DFT results

compound & space group & system & theory & volume [Å^3/atom] & expt. \\
\hline
LaBiPtO$_{5}$ & Cc & spin polarisation off & r²SCAN+rVV10 & 14.2 & - \\
YBiCoO6 & P-1 & - & r²SCAN+U+rVV10 & 13.1 & - \\
NaNiMoO$_{5}$F & P-1 & spin polarisation off & r²SCAN+U & 13.1 & - \\
La$_{2}$FeTiPN$_{3}$ & P4/nmm & - & r2SCAN & 15.5 & - \\
TiAlAs2 & Pnma & - & r²SCAN+rVV10 & 19.2 & - \\
WMo2Ni3Si3 & Pnma & - & r2SCAN & 12.6 & - \\
SrCO$_{3}$ & P-62m & - & r2SCAN & 12.7 & SrCO3 (Pnma): volume 12.84 Å³/atom (diffraction) \\
B20 MnSi & P2$_{1}$3 & - & PBEsol & 11.2 & volume 11.82 Å³/atom (diffraction) \\
Nb$_{3}$Fe$_{8}$Zn & P3m1 & - & r2SCAN & 13.4 & - \\
YNbPd$_{2}$Se$_{5}$ & P-1 & - & r²SCAN+rVV10 & 22.4 & - \\
YCu$_{5}$S$_{4}$ & C2/c & - & r²SCAN+rVV10 & 16.6 & - \\
CsTe$_{3}$I & C2 & - & r2SCAN & 41.4 & - \\
NbV2In & Fm-3m & - & PBEsol & 16.1 & - \\
SrIn$_{2}$WTe$_{6}$ & P-1 & - & r2SCAN & 41.7 & - \\
SrMn(CO$_{3}$)$_{2}$ & P-31c & - & r²SCAN+U & 12.2 & - \\
BaIn2ZrSe6 & Pnma & - & r2SCAN & 27.7 & - \\
Zn$_{2}$MoTc$_{2}$N$_{6}$ & Cm & - & r2SCAN & 10.2 & - \\
RuPtP$_{4}$ & P2$_{1}$ & - & r²SCAN+rVV10 & 15.3 & - \\
LaNbO & P2$_{1}$/m & - & r2SCAN & 17.6 & - \\
LiBe$_{2}$AlP$_{2}$Se & P6$_{3}$ & - & r2SCAN & 16.1 & - \\
HfNbNi$_{2}$ & Pmmn & - & r2SCAN & 15.2 & - \\
Mg6As & P-1 & - & r2SCAN & 23.0 & - \\
W$_{3}$Ni & P2$_{1}$/m & - & r2SCAN & 14.5 & - \\
Mn4As2HBr & P-4m2 & - & r2SCAN & 20.1 & - \\